Calculated properties

Sc2RuNi (Fm-3m) | SOGGA11 | single-crystal elastic constant C44 52.87 GPa | unscreened plasma energy averaged over polarisation directions 3.866 eV | direction-averaged ρλ 16.73 10⁻¹⁶ Ω m² | ν (Hill average) 0.304 | longitudinal sound velocity v_l (polycrystalline) 5.553 km/s | polycrystalline shear wave velocity 2.944 km/s
Mn3PtC (P-4m2) | rev-vdW-DF2 (remark: doubtful: it includes the strain energy of another functional's geometry) | ΔE_f -0.16 eV per atom
Ca2Pd3Si (R-3m) | SevenNet-0 (machine-learned potential) | bulk modulus K 94 GPa
1T-zirconium(IV) telluride (P-3m1), [11-20] axis strained uniaxially by +2% | r²SCAN | electronic density of states near the Fermi level (within about 0.2 eV) 0.200 states/eV per atom | average Fermi velocity 3.726 10⁵ m/s
MgLu2Zn (Fm-3m) | WC | min. optical phonon freq. at Γ (imag. as negative) 113.1 cm⁻¹
LaYH4 (P4/nmm), (2,2) superlattice | PBEsol | 300 K lattice-scattering resistivity in the basal plane 15.58 μΩ-cm | c-axis electron-phonon resistivity at 300 K 20.98 μΩ-cm | electron-phonon coupling strength λ 0.226 | electronic mean free path ℓ at 300 K 9.942 nm
Nb2AuC (R3m) | optPBE-vdW | electronic density of states near the Fermi level (within about 0.2 eV) 0.707 states/eV per atom | average Fermi velocity 3.711 10⁵ m/s
ZrTeHI (R3m) | SevenNet-0+D3(BJ) (machine-learned potential) | ΔE_f -0.96 eV per atom
Ta5Cu (Cmmm) | rev-vdW-DF2 | mean atomic volume 17.1 Å³ per atom
PtZn2Ga (P63/mmc) | PBEsol | min. optical phonon freq. at Γ (imag. as negative) 48.23 cm⁻¹ | 300 K lattice-scattering resistivity in the basal plane 10.26 μΩ-cm | c-axis electron-phonon resistivity at 300 K 28.88 μΩ-cm | electron-phonon coupling strength λ 0.424 | electronic mean free path ℓ at 300 K 10.40 nm
Ti3In (Pm-3n) | PBEsol | bulk modulus K 118 GPa
MgSc2Sn (P4/mmm) | HSE06 | elastic Debye temperature θ_D 364.9 K
Cd4HgTe5 (R3m) | PBEsol (remark: without LO-TO splitting) | highest-frequency Γ mode without LO–TO splitting 157 cm⁻¹
CaAs2O6 (P-31m) | r²SCAN | mass density 4.590 g/cm3 | mean nearest-neighbour distance 1.895 Å | unit-cell parameter a 4.841 Å | length of lattice vector c 5.097 Å | average nearest-neighbor distance around As (CN = 6) 1.835 Å [measured: a = 4.826, c = 5.082 Å (powder X-ray diffraction)]
SrZnAg (P-6m2), constrained to the SrAuAg lattice | LDA | electronic density of states near the Fermi level (within about 0.2 eV) 0.598 states/eV per atom
NbMoPd (P4/nmm) | PBEsol | electronic density of states near the Fermi level (within about 0.2 eV) 0.683 states/eV per atom | shear modulus (VRH average) 75.62 GPa | VRH-averaged elastic modulus E 204.4 GPa | single-crystal elastic constant C11 319.2 GPa | single-crystal elastic constant C12 203.4 GPa | single-crystal elastic constant C13 175.2 GPa
Nb2SnSe6 (P-3m1) | r2SCAN+D3(BJ) | mass density 6.145 g/cm3 | mean nearest-neighbour distance 2.633 Å | unit-cell parameter a 3.612 Å | length of lattice vector c 18.61 Å | average distance from the Nb site to its 6 nearest neighbors 2.622 Å
ScCuSe2 (P-421m) | r2SCAN+D3(BJ) | ΔE_f -1.28 eV per atom
CaAl2S4 (R-3m) | PET-OMAD-S+D3(BJ) (machine-learned potential) | mean atomic volume 21.0 Å³ per atom
Hf2Pd3Ag (P4mm), ε = +1% along [001], all other strain components zero | PBEsol | min. optical phonon freq. at Γ (imag. as negative) 78.09 cm⁻¹
LaPt2Al (R-3m) | vdW-DF2 | ΔE_f -1.25 eV per atom
Sn5C (P3m1) | vdW-DF | mean atomic volume 32.2 Å³ per atom
Zr3C2 (R-3m) | r²SCAN | mean atomic volume 15.7 Å³ per atom
Sc2AlF9 (P-3m1) | HSE06 | theoretical bandgap energy 8.93 eV